PET-OMAD-S (machine-learned potential) gives ordered Sc0.5In0.5N in Pna21, no. 33 a volume of 14.8 Å³ per atom.
PET-OMat-S (machine-learned potential) predicts that Al3BAs4 in Cm, no. 8 has a volume of 21.1 Å³ per atom.
EAM (force field) predicts that Cu5Ni in C2/m, no. 12 (under biaxial strain of +2% in the (001) plane) has a volume of 12.1 Å³ per atom.
PBE gives Pd2Ge in P63/mmc, no. 194 (pressure: 12 GPa) a volume of 14.3 Å³ per atom.
PET-OMAD-S (machine-learned potential) gives CuTaS2 in P63mc, no. 186 (under biaxial strain of +3% in the (0001) plane) a volume of 16.4 Å³ per atom.
GFN1-xTB (tight binding) gives ordered Ge0.3125Si0.6875 in Pm, no. 6 (under biaxial strain of +1% in the (010) plane) a volume of 23.0 Å³ per atom.
PBE+D3(BJ) predicts that ordered In0.75Ga0.25Se in Cm, no. 8 (uniaxially strained by +1.2% along [010]) has a volume of 28.2 Å³ per atom.
PBE+D3(BJ) gives InSb3Se4Te2 in R3m, no. 160 a volume of 27.5 Å³ per atom.
Experiment gives Cu2CsCl3 (Cmcm) a volume of 26.32 Å³/atom (diffraction). PBEsol gives Cu2CsCl3 in Cmcm, no. 63 a volume of 25.5 Å³ per atom.
PBE gives AgBeAs in P63/mmc a volume of 17.0 Å³ per atom.
In the lab, ZrSiO4 (I41/amd) shows a volume of 10.90 Å³/atom (diffraction). MACE-MPA-0+D3(BJ) (machine-learned potential) gives ZrSiO4 in Imm2, no. 44 a volume of 24.5 Å³ per atom.
Experiment gives unstrained AlSb (F-43m) a volume of 28.86 Å³/atom (diffraction). PET-MAD-S 1.6+D3(BJ) (machine-learned potential) gives B3 AlSb (under biaxial strain of -1.2% in the (001) plane) a volume of 28.8 Å³ per atom.
PBEsol predicts that GdYO3 in P3m1, no. 156 (uniaxially strained by -1% along [1-100]) has a volume of 13.5 Å³ per atom.
Experiment gives unstrained MgH2 (P42/mnm) a volume of 10.27 Å³/atom (diffraction). SevenNet-l3i5 (machine-learned potential) predicts that gamma-MgH2 in Pbcn, no. 60 (under biaxial strain of -2% in the (001) plane) has a volume of 9.7 Å³ per atom.
Experiment gives TlCl (Pm-3m) a volume of 29.68 Å³/atom (diffraction). PET-MAD-S 1.6 (machine-learned potential) gives TlCl in Fm-3m a volume of 33.4 Å³ per atom.
As measured, unstrained Cu3NaF7 (C2/c) has a volume of 12.06 Å³/atom (diffraction). PBE predicts that Cu3NaF7 in C2/c, no. 15 (under biaxial strain of -3% in the (010) plane) (remark: doubtful) has a volume of 12.4 Å³ per atom.
In experiments on unstrained CdS (F-43m), the volume is 24.81 Å³/atom (diffraction). PBE predicts that zinc-blende CdS in F-43m (-0.5% biaxial strain in the (110) plane) has a volume of 25.7 Å³ per atom.
SevenNet-l3i5 (machine-learned potential) gives ordered In0.5Al0.5P in R3m, no. 160 (uniaxially strained by -2.4% along [11-20]) a volume of 23.2 Å³ per atom.
PBE gives HfSi5C6 in R3, no. 146 a volume of 11.3 Å³ per atom.
PBE gives PbSi5N8 in Pm, no. 6 a volume of 11.7 Å³ per atom.
SevenNet-l3i5 (machine-learned potential) gives HfWO5 in Cc a volume of 12.7 Å³ per atom.
PBE+U predicts that Mn2Na8K6O9 in P-3, no. 147 has a volume of 17.6 Å³ per atom.
MACE-MPA-0 (machine-learned potential) predicts that ordered Ta0.5Nb0.5O2 in Pmmm, no. 47 has a volume of 12.1 Å³ per atom.
Measurements on AlCu (C2/m) find a volume of 14.03 Å³/atom (diffraction). r2SCAN gives eta2-AlCu in C2/m (started as P-1) a volume of 13.7 Å³ per atom.